1. 2H-tungsten(IV) selenide in P6$_{3}$/mmc, -0.8% biaxial strain in the (0001) plane: HSE06@PBE theoretical E$_{g}$ 1.28 eV; vs observed: unstrained WSe2 (2H, P63/mmc): band gap 1.2 eV (bulk, indirect)
2. rock-salt sodium bromide, -2.4% biaxial strain in the (001) plane: CHGNet 0.3.0 (machine-learned potential) volume per atom 26.9 Å³/atom; vs observed: unstrained NaBr (Fm-3m): volume 26.65 Å³/atom (305 K, diffraction)
3. niobium nickel phosphide (Nb$_{4}$NiP) in P4/mcc: PBE formation energy -0.45 eV atom⁻¹
4. intermetallic LaGa$_{2}$ in P6/mmm, -1.5% biaxial strain in the (0001) plane: PBEsol lowest zone-center optical phonon frequency (negative if imaginary) 49.98 cm^-1
5. GaAlP2 in P3m1: PBEsol (remark: without LO-TO splitting) highest-frequency Γ mode without LO–TO splitting 436 cm^-1
6. SrCeCuO4 in I4mm, at 15 GPa: PBE lattice constant a 3.654 Å, lattice constant c 12.63 Å, mass density 6.997 g/cm³, average distance from each atom to its closest neighbor 2.050 Å, shortest center-to-vertex distance in the O coordination polyhedron 1.838 Å, maximum distance from O to its first-shell neighbors 2.329 Å
7. platinum (Pt) in Fm-3m: PET-OMAD-S (machine-learned potential) volume per atom 15.0 Å³/atom; vs observed: volume 15.09 Å³/atom (diffraction)
8. W3MoSi8 in C2/m, at 2 GPa: PBE volume per atom 13.5 Å³/atom
9. tungsten molybdenum telluride (WMoTe$_{4}$), 2D form: PBE0@PBE ionisation energy 5.28 eV
10. Li3PTe4 in I-42m: PET-OMAD-S (machine-learned potential) (remark: doubtful: it relaxed to a cell whose proportions differ from the given one's by over 8%) volume per atom 28.5 Å³/atom
11. beta-dimagnesium diphosphate, -0.8% biaxial strain in the (001) plane: MACE-MPA-0 (machine-learned potential) strain energy E$_{s}$ 0.816 meV atom⁻¹, mean in-plane normal stress in the tension-positive convention -1.500 GPa
12. niobia (Nb$_{2}$O$_{5}$) in Pmmn: HSE06@PBE theoretical E$_{g}$ 4.15 eV; vs observed: Nb2O5 (U3O8 type): band gap 3.3 eV